Calculated properties

According to LDA, the (110) face of Fe3MnPtNi in P4mm (t_film = 3.6 Å) has a density of states within about 0.2 eV of the Fermi energy of 1.216 states/eV per atom, a spin polarisation near the Fermi level of -60.43 % and a maximum local spin moment of 3.669 μ_B. According to HSE06@PBE, a neutral Sn-site vacancy (next to 3 S and 3 Se) in a sheet of Sn3S4Se2 (27-atom host supercell) (remark: doubtful) has an electron affinity of 4.45 eV. At the PBEsol level, the (100) face of PtNi4 in C2/m (t_film = 7.2 Å) shows a surface energy σ of 2.31 J m-2. At the rev-vdW-DF2 level, the (10-10) face of 2H-SiC (H-passivated thin film, t = 10.7 Å) shows a computed minimum direct band gap of 3.179 eV. When bulk SiC (3C, F-43m) is measured, the smallest direct gap is 6.0 eV (298 K). At the PBE level, the (11-20) face of ordered ZnS0.5Se0.5 in R3m (t_film = 5.9 Å) shows an electron affinity of 3.72 eV. According to PBEsol, a S dopant on a Sb site in half-Heusler ZrCoSb (1 out of 8) has a ΔE_sub of 1.04 eV. At the LDA level, the (010) face of Pb2ZrTiO6 in Amm2 (t_film = 12.0 Å) (remark: doubtful: it includes the strain energy of another functional's geometry) shows a surface energy σ of 1.05 J m-2. At the PBE level, ScAlInGaO6 in R3 (remark: doubtful) shows a reciprocal of the direction-averaged inverse hole effective mass of 3.023 m₀. At the PBE level, the (001) face of β-Li2SO4 (t_film = 8.0 Å) shows an electron affinity of 1.25 eV. According to PBE, an As dopant on a Ge site (site 3 of 3) in SnSi5C3Ge3 in P3m1 (1 out of 9) has a lattice parameter a of 3.598 Å, a length of lattice vector c of 17.98 Å, an average distance from the dopant site to its 4 nearest neighbors of 2.369 Å and a ΔV/V (per-atom volumes) of -0.405 %. At the LDA level, a Br dopant on a Se site in ordered InSe0.25S0.75 in Pm (1 out of 4) (remark: doubtful: it includes the strain energy of another functional's geometry) shows a ΔE_sub of -0.25 eV. At the PET-OMat-S+D3(BJ) (machine-learned potential) level, neutral H at an interstitial site in zinc-blende BeSe (Be-rich case, periodic cell with 54 atoms) shows a ΔEf of 2.18 eV. According to LDA, a neutral Sn-site vacancy (site 1 of 2) in Li3Ag3Sn2 in Pmm2 (-1% biaxial strain in the (001) plane of the ordered structure, 32-atom supercell) has a density of states within about 0.4 eV of the Fermi energy of 0.285 states/eV per atom. According to PBEsol+D3(BJ), the (111) face of antifluorite Li2Se (t_film = 13.7 Å) has a computed minimum direct band gap of 3.515 eV. At the r2SCAN+rVV10 level, a neutral Se-on-As antisite defect in LiAsSe2 in C2/m (32-atom simulation cell, with respect to the elemental phases) shows a ΔEf of 0.85 eV. According to r2SCAN, the (001) face of Ta2C in Fd-3m (t_film = 6.6 Å) has a surface energy σ of 2.45 J m-2. At the PBE level, TaNb5W6 in Cm shows a volume of 17.0 Å³ per atom. According to MACE-MPA-0 (machine-learned potential), ordered Hf0.75Zr0.25O2 in I-42m has a volume of 11.4 Å³ per atom. At the r2SCAN level, a free-standing 2D crystal of BiSbS3 shows an electron affinity of 5.02 eV. At the PBEsol level, Ta2NbIr in Fm-3m shows a density of states within about 0.4 eV of the Fermi energy of 0.536 states/eV per atom. According to PBE, β-TaNO in P21/c has a volume of 10.9 Å³ per atom. Measurements on it find a volume of 10.76 Å³/atom (diffraction). At the PBEsol level, the (11-20) face of HgZnSSe in R3m (t_film = 8.1 Å) shows a computed VBM–CBM gap of 1.22 eV. According to PET-MAD-S 1.6 (machine-learned potential), Zr3CN2 in I4/mmm has a formation energy from the elements of -1.72 eV/atom. At the LDA level, a P dopant on a Te site in a sheet of CuTe (x_P = 6.25%) (remark: doubtful) shows a WF of 4.56 eV.